We ran r²SCAN on CdZnSeS in R3m and found that its calculated band gap is 1.10 eV. Measurements on Cd0.5Zn0.5S0.5Se0.5 (wurtzite, P63mc) find a band gap of 2.45 eV (film, 300 K, optical transmission).

When Cu2InAlSe2S2 in P1 is calculated with HSE06, the calculated band gap is 1.76 eV.

When Ge2Te3 in #15 is calculated with HSE06, the calculated band gap is 1.50 eV.

When Mg3Ga in #221 is calculated with r²SCAN, the calculated band gap is 0.00 eV.

When SrIn2P2 in #194 is calculated with r²SCAN+rVV10, the calculated band gap is 0.78 eV.

We ran DD-RSH-CAM with spin-orbit coupling on ZnO and found that its calculated band gap is 3.92 eV. As measured, ZnO (P63mc) has a band gap of 3.37 eV (wurtzite, bulk).

We ran HSE06 on Be2SnGeP4 in I-4 and found that its calculated band gap is 1.62 eV.

When CuAlGeS4 in #82 is calculated with HSE06, the calculated band gap is 2.94 eV.

We ran r²SCAN+U on Ni3MnO6 in #65 and found that its calculated band gap is 0.00 eV.

When Ca5(PO4)3F in P63/m is calculated with HSE06, the calculated band gap is 7.48 eV.

We ran DD-r²SCANH with spin-orbit coupling on Ag2BeSiTe4 in #82 and found that its calculated band gap is 1.62 eV.

We ran HSE06 on Rb2Sn2S3 in I213 and found that its calculated band gap is 1.61 eV.

We ran r²SCAN on CaPrSi3 in #63 (remark: 4f levels left out) and found that its calculated band gap is 0.00 eV.

We ran HSE06 on Li2Ti6O13 in #12 and found that its calculated band gap is 4.63 eV. Measurements on Li2Ti6O13 (C2/m) find a band gap of 3.52 eV (powder).

When Li4ZnTeO6 in C2 is calculated with DD-RSH-CAM with spin-orbit coupling, the calculated band gap is 6.91 eV.

When wurtzite ZnSe in #186 is calculated with r²SCAN, the calculated band gap is 1.92 eV. Measurements on it find a band gap of 2.8 eV (wurtzite, 0 K, direct).

When Ba3Sc2Cr2As2O5 in I4/mmm is calculated with HSE06, the calculated band gap is 0.00 eV.

We ran DD-RSH-CAM with spin-orbit coupling on GaGeO3 in P-31m and found that its calculated band gap is 5.58 eV.

We ran HSEsol on BaS2 in C2/c and found that its calculated band gap is 2.62 eV. In experiments on BaS2 (C2/c), the band gap is 2.72 eV (nanostructure, diffuse reflectance).

We ran HSE06 on ErBiCl6 in #5 (remark: 4f levels left out) and found that its calculated band gap is 5.05 eV.

When RaCuCdF7 in #14 is calculated with r²SCAN+U, the calculated band gap is 1.85 eV.

We ran DD-r²SCANH with spin-orbit coupling on Ga4GeSb2Te in #82 and found that its calculated band gap is 0.64 eV.

We ran r²SCAN+rVV10 on YAlTe3 in #40 and found that its calculated band gap is 1.30 eV.

When TlGaSe2 in #140 is calculated with HSE06, the calculated band gap is 0.93 eV. In experiments on TlGaSe2 (C2/c), the band gap is 1.93 eV (indirect).

We ran r²SCAN+rVV10 on NbTe4Br in #15 and found that its calculated band gap is 0.42 eV.

We ran HSE06 on Sr4Ta6O19 in #197 and found that its calculated band gap is 3.80 eV.

We ran r²SCAN on Mn3Fe3Ga2 in P-4m2 and found that its calculated band gap is 0.00 eV.

We ran HSE06 on ZnTeO4 in P2/c and found that its calculated band gap is 2.71 eV.

When SrCa2Ag in #63 is calculated with r²SCAN, the calculated band gap is 0.00 eV.

When GaAl2N3 in #36 is calculated with G0W0 with spin-orbit coupling, the calculated band gap is 5.37 eV. In experiments on GaAl2N3 (alloy, P63mc), the band gap is 4.87 eV (film, optical transmittance and reflectance).

We ran an optimally tuned hybrid with spin-orbit coupling on BaYCuS3 in #63 and found that its calculated band gap is 2.63 eV.

When Y2NS in R-3m is calculated with r²SCANh, the calculated band gap is 0.00 eV.